First-principles data

Calculations on orthorhombic In3AsSb2 (Imm2, No. 44) with r²SCAN yield a cell volume per atom of 33 Å3/atom.

With GFN1-xTB (tight binding), we obtain for wurtzite carborundum (ε_[11-20] = -1.5%, uniaxial) a cell volume per atom of 11 Å3/atom. Measurements on unstrained SiC (P63mc) find a volume of 10.34 Å³/atom (diffraction).

Calculations on PdNi3 (Cmmm) (+1% uniaxial strain along [001]) with GGA-PBE yield a cell volume per atom of 12 Å3/atom.

With GGA-PBEsol, we obtain for cubic Mn3O4 (manganomanganic oxide) (Fd-3m, No. 227) (under 8 GPa pressure) a cell volume per atom of 9 Å3/atom. Experimentally, Mn3O4 (I41/amd) at ambient pressure has a volume of 11.21 Å³/atom (diffraction).

With GGA-PBE, we obtain for Co3NiHf4 (Im-3m) a cell volume per atom of 16 Å3/atom.

With GGA-PBEsol, we obtain for Cs2SnGeBr6 (P4/mmm) a cell volume per atom of 36 Å3/atom.

Calculations on trigonal CoPd (P3m1, No. 156) ((11-20)-plane biaxial strain: +1%) with MEAM (force field) yield a cell volume per atom of 13 Å3/atom.

With revPBE, we obtain for L12 Pt3Fe a cell volume per atom of 15 Å3/atom. When it is measured, the volume is 14.42 Å³/atom (diffraction).

With SCAN, we obtain for monoclinic YSc3AlN5 (Cm, No. 8) a cell volume per atom of 12 Å3/atom.

With r²SCAN, we obtain for rhombohedral K4ZnBiAs (R3m, No. 160) a cell volume per atom of 41 Å3/atom.

With SevenNet-0 (machine-learned potential), we obtain for monoclinic NaCo5O3F5 (Cm, No. 8) (ε_[010] = -1.5%, uniaxial) (remark: not the ground state) a cell volume per atom of 12 Å3/atom.

Calculations on hexagonal ordered Si0.5Ge0.5 (P6_3/mmc, No. 194) with GGA-PBEsol yield a cell volume per atom of 18 Å3/atom.

With PET-OMAD-S (machine-learned potential), we obtain for wurtzite boron nitride ((0001)-plane biaxial strain: +2.4%) a cell volume per atom of 6 Å3/atom. When unstrained BN (F-43m) is measured, the volume is 5.91 Å³/atom (diffraction).

Calculations on cubic Mg3CdN (Pm-3m, No. 221) with GGA-PBEsol yield a cell volume per atom of 16 Å3/atom.

Calculations on cubic NaLaSn2O6 (Fm-3m, No. 225) with GGA-PBE yield a cell volume per atom of 14 Å3/atom.

With rVV10, we obtain for hexagonal ordered W0.75Mo0.25O2 (P-6m2, No. 187) a cell volume per atom of 12 Å3/atom.